First-principles data

With PBEsol+D3, we obtain for InGa2Al3P6 (P-4m2) (at 0.5 GPa) a volume of 21 Å³/atom.

With LMBJ, we obtain for Cd2Na2RbCsO4 (#8) a theoretical band gap of 3.1 eV.

Calculations on thortveitite-type Sc2Ge2O7 (C2/m) (+1.5% biaxial strain in the (100) plane) with rigid-ion Morse (force field) (remark: without LO-TO splitting) yield a highest zone-center phonon frequency of 1040 cm-1.

With DFT (PBEsol), we obtain for SnGe3 (#156) (-2% uniaxial strain along [11-20]) a volume of 25 Å³/atom.

Calculations on kesterite CdCu2GeS4 with r2SCAN meta-GGA yield a density of 4.606 g/cm³, a mean distance to the nearest neighbour of 2.305 Å, a lattice constant a of 5.401 Å, a lattice constant c of 10.89 Å and a mean distance from S to its 4 nearest neighbours of 2.349 Å. As measured, CdCu2GeS4 (orthorhombic, Pmn21) has a density of 4.6067 g/cm³ (X-ray density).

With r2SCAN meta-GGA, we obtain for Ni6TiZr (#65) a lattice constant a of 5.140 Å, a lattice constant b of 7.343 Å, a lattice constant c of 5.164 Å, a density of 8.371 g/cm³ and a mean distance to the nearest neighbour of 2.520 Å.

Calculations on Al4YSr (#216) with HSE06 hybrid DFT yield a volume of 22 Å³/atom.

With DFT (PBEsol), we obtain for In4GaP2As3 (#44) (remark: without LO-TO splitting) a highest zone-center phonon frequency of 321 cm-1.

Calculations on InB4NAs4 (#160) (+1.2% biaxial strain in the (10-10) plane) with r2SCAN meta-GGA yield a volume of 14 Å³/atom.

Calculations on Pd5Ta (#65) (+0.8% biaxial strain in the (010) plane) with r2SCAN meta-GGA yield a volume of 15 Å³/atom.

Calculations on SnTaTiSe6 (#156) with vdW-DF-cx yield a volume of 23 Å³/atom.

Calculations on CoSnGe (#216) with PET-OMat-S (machine-learned potential) yield a lowest optical phonon at the zone centre (negative if imaginary) of 152.6 cm⁻¹.

Calculations on Pb6S2SeTe3 (#12) with PET-MAD-S 1.6 (machine-learned potential) yield a formation energy of -0.6 eV/atom.

Calculations on Rb2K2Sr3CaBi4 (Fmm2) with r²SCAN+D3(BJ) yield a theoretical band gap of 1.2 eV.

With DFT (PBEsol), we obtain for AlAgSe2 (#156) (-1.5% biaxial strain in the (0001) plane) an energy relative to the unstrained cell of 3.792 meV/atom and a mean in-plane stress, positive in tension of -1.958 GPa.

Calculations on Zn3HgTe4 (#25) with r2SCAN meta-GGA yield a formation energy of -0.5 eV/atom.

With r²SCAN+rVV10, we obtain for rhombohedral BN (remark: doubtful) a lattice thermal conductivity along the c axis at 300 K of 10.06 W/(m K). In the lab, BN (P63/mmc) shows a thermal conductivity of 3.3 W/(m K) (along c, 295 K, thermoreflectance).

With PET-OMat-S (machine-learned potential), we obtain for ZnBeS2 (#115) a lowest optical phonon at the zone centre (negative if imaginary) of 145.5 cm⁻¹, a mean lattice thermal conductivity at 300 K of 24.95 W/(m K), a lattice thermal conductivity across the c axis at 300 K of 28.21 W/(m K), a lattice thermal conductivity along the c axis at 300 K of 18.44 W/(m K) and a mean lattice thermal conductivity at 300 K with a single isotope of each element of 27.35 W/(m K).

Calculations on Al3In3P5N (#156) with HSE03 yield a theoretical band gap of 0.2 eV.

With r2SCAN meta-GGA, we obtain for MgLiCsTe2 (#12) a theoretical smallest direct gap of 2.886 eV.

Calculations on CuNb2CS2 (#156) (at 2.5 GPa) with PBEsol+DMFT yield a largest lasting moment of a d shell in the paramagnet of 0.054 μB, a largest instantaneous moment of a d shell of 1.673 μB and a mass enhancement of the quasiparticles of 1.064.

With MACE-MPA-0 (machine-learned potential), we obtain for InY2La (#123) a volume of 31 Å³/atom.

With PET-OMat-S (machine-learned potential), we obtain for Ga6HfZr (#123) a bulk modulus of 91 GPa.

Calculations on Cu2HfMg (#123) with SCAN yield a density of states within about 0.2 eV of the Fermi level of 0.601 states/eV per atom and a mean Fermi velocity of 4.775 10⁵ m/s.

Calculations on Mo3TiTa (#107) with DFT (PBEsol) yield a resistivity times mean free path, ρλ (in the basal plane) of 6.004 10⁻¹⁶ Ω m², a resistivity times mean free path, ρλ (along c) of 9.764 10⁻¹⁶ Ω m², a Poisson's ratio (Hill average) of 0.344, a longitudinal speed of sound in a polycrystal of 5.488 km/s, a transverse speed of sound in a polycrystal of 2.677 km/s and an elastic Debye temperature of 357.4 K.

Calculations on AlYF6 (#225) with r²SCAN+rVV10 yield a theoretical smallest direct gap of 8.028 eV.

With HSE03, we obtain for AlSc3N4 (#166) a theoretical smallest direct gap of 2.431 eV.

Calculations on V2Nb2CN3 (#156) with DFT-LDA yield a density of states within about 0.2 eV of the Fermi level of 0.546 states/eV per atom.

Calculations on ZnAg2SiO4 (#7) (+3% biaxial strain in the (001) plane, other dimensions held) with DFT (PBEsol) yield a lowest optical phonon at the zone centre (negative if imaginary) of 35.00 cm⁻¹.

Calculations on Ba2NF (#166) (at 6 GPa) with HSE06 hybrid DFT yield a theoretical band gap of 1.7 eV.

With DFT (PBEsol), we obtain for SnRuBa2O6 (#123) a density of 7.398 g/cm³, a mean distance to the nearest neighbour of 2.174 Å, a lattice constant a of 4.012 Å, a lattice constant c of 8.234 Å and a mean distance from the Ru site to its 6 nearest neighbours of 2.011 Å.

With PBEsol+SOC, we obtain for PdNiFe2 (#12) a net magnetic moment of 1.6 μB/atom.